| formula | space group | system | lab value | method | magnetic moment [μB/atom] |
|---|---|---|---|---|---|
| monoclinic Ag3Ni | No. 12 | - | - | r2SCAN | 0.12 |
| cubic Al2RuTi | No. 225 | lattice parameters set to TiAgAl2 values | - | PBEsol | 0.11 |
| pyrochlore V2Lu2O7 | No. 227 | at p = 12 GPa | V2Lu2O7 (Fd-3m): net moment = 0.176 μB/atom (at 5 K, by magnetisation measurements, on a polycrystal) | revTPSS | 0.18 |
| tetragonal NiCa2N2 | No. 139 | - | - | PBE0 | 0.00 |
| cubic FeZr3O | No. 221 | lattice parameters set to Zr3TiO values | - | LDA | 0.46 |
| tetragonal PtGdMgGe2 | No. 119 | - | - | AM05+U | 1.41 |
| orthorhombic RuCo3Mo4W2 | No. 38 | - | - | HSE06 | 0.51 |
| cubic AlCoIrZr | No. 216 | -1.2% isotropic strain within the (001) plane | - | WC | 0.24 |
| tetragonal Ag5Fe4 | No. 139 | lattice parameters set to Fe4Pt5 values | - | LDA | 1.12 |
| CdMnP | P4/nmm | - | - | PBEsol | 0.13 |
| tetragonal GaMn3 | - | - | saturation moment per atom = 0.25 μB (tetragonal D0_22, approximate value) | optB88-vdW | 0.44 |
| L21 Fe2MnSi | - | +0.75% strain applied along the [001] axis | unstrained Fe2MnSi (L21, Fm-3m): saturation moment per atom = 0.44 μB (spontaneous magnetisation at 4.2 or 5 K) | MS0 | 0.75 |
| WTi2O6 | C2 | - | - | BLYP | 0.13 |
| tetragonal Pd3Co | No. 123 | (001) biaxial strain, ε∥ = +2%, ε⊥ = 0 | unstrained Pd3Co (phase not stated): saturation moment per atom = 0.84 μB | PBEsol+SOC | 0.73 |
| cubic AlTi3Co4 | No. 229 | - | - | PBEsol | 0.25 |
| rhombohedral PdFe7 | No. 166 | - | - | AM05 | 2.36 |